{"formula": "Mg2Cu4SnSi", "sg": "P-6m2", "case": "1 + 1 superlattice", "xc": "MACE-MPA-0 (machine-learned potential)", "atomic volume [Å^3/atom]": 15.5}
{"formula": "Ge4S2TeSe", "sg": "Pm", "case": "superlattice, 3/3 stacking", "xc": "PET-MAD-S 1.6 (machine-learned potential)", "remark": "doubtful: it relaxed to a cell whose proportions differ from the given one's by over 8%", "atomic volume [Å^3/atom]": 23.8}
{"formula": "Fe2NiB3", "sg": "Cmcm", "xc": "r²SCAN", "remark": "doubtful: it includes the strain energy of another functional's geometry", "E_f [eV/atom]": -0.23}
{"formula": "ThZn2", "sg": "P6/mmm", "xc": "r²SCAN", "E_f [eV/atom]": -0.30}
{"formula": "Ga2SeS", "case": "two-dimensional crystal, 2L, θ = 180°, S-over-hollow registry", "xc": "PBE+D3(BJ)", "remark": "doubtful", "electron affinity [eV]": 3.75}
{"formula": "CuAl2S4", "case": "two-dimensional crystal", "xc": "PBEsol+D3(BJ)", "E_f [eV/atom]": -0.76}
{"formula": "In2Al2P2BiSb", "sg": "Pm", "case": "superlattice, 3/3 stacking", "xc": "GGA-PBE", "D_calc [g/cc]": 4.909, "mean NN distance [Å]": 2.600, "length of lattice vector a [Å]": 7.220, "cell parameter along the b axis [Å]": 12.84, "unit cell dimension c [Å]": 7.402, "lattice angle β of the conventional cell [°]": 90.04}
{"formula": "Hf2Co4SiGe", "sg": "P4/mmm", "case": "1 + 1 superlattice", "xc": "LDA", "electronic density of states near the Fermi level (within about 0.4 eV) [states/eV per atom]": 0.753}
{"formula": "NbW2CrAs2", "sg": "P4mm", "xc": "PET-OMat-S (machine-learned potential)", "K0 [GPa]": 156}
{"formula": "Pt2Pd3", "sg": "Immm", "xc": "GGA-PBEsol", "atomic volume [Å^3/atom]": 14.6}
{"formula": "SnSe2", "sg": "I-42d", "measured": "SnSe2 (P-3m1): formation enthalpy = -120 kJ/mol, or -0.43 eV/atom (298 K, thermochemical tables)", "xc": "GGA-PBEsol", "E_f [eV/atom]": -0.26}
{"formula": "MgScAu6", "sg": "P-6m2", "case": "superlattice, 1/1 stacking", "xc": "GGA-PBE", "atomic volume [Å^3/atom]": 18.1}
{"formula": "Zn2PI", "sg": "P3m1", "xc": "LDA", "E_f [eV/atom]": -0.38}
{"formula": "TmFe2Si2", "sg": "I4/mmm", "xc": "GGA-PBE", "total magnetic moment per atom [μB per atom]": 0.28}
{"formula": "HfZrCr2C2N2", "sg": "P3m1", "case": "1 + 1 superlattice", "xc": "HSE03", "remark": "not the ground state", "total magnetic moment per atom [μB per atom]": 0.68}
{"formula": "LaLu2AlO6", "sg": "R3", "xc": "SevenNet-0 (machine-learned potential)", "K0 [GPa]": 152}
{"formula": "MoTe2", "case": "two-dimensional crystal, 2L, θ = 180°, Te-over-hollow registry", "xc": "GGA-PBEsol", "electron affinity [eV]": 3.81}
{"formula": "Ga4PAsBi2", "sg": "Cm", "xc": "r²SCAN", "average distance between Bi and its 4 nearest neighbours [Å]": 2.676}
{"formula": "CoNiCu2", "sg": "P4mm", "xc": "PET-OMat-S (machine-learned potential)", "atomic volume [Å^3/atom]": 11.3}
{"formula": "Bi2Se2Te", "case": "two-dimensional crystal, 2L, parallel orientation, Se eclipsing Se", "xc": "PBE+D3(BJ)", "electron affinity [eV]": 4.72}
{"formula": "Y2InN3", "sg": "Immm", "xc": "SevenNet-l3i5 (machine-learned potential)", "E_f [eV/atom]": -1.05}
{"formula": "PdIrCo4Pt2", "sg": "P2/m", "case": "superlattice, 1/1 stacking", "xc": "SevenNet-0 (machine-learned potential)", "E_f [eV/atom]": 0.01}
{"formula": "Mn2Cd2AsPI2", "sg": "P3m1", "case": "1 + 1 superlattice", "xc": "GGA-PBE", "atomic volume [Å^3/atom]": 24.7}
{"formula": "GaAlO3", "sg": "Cm", "xc": "revPBE", "hole eff. mass (directional harmonic avg.) [m_0]": 3.930}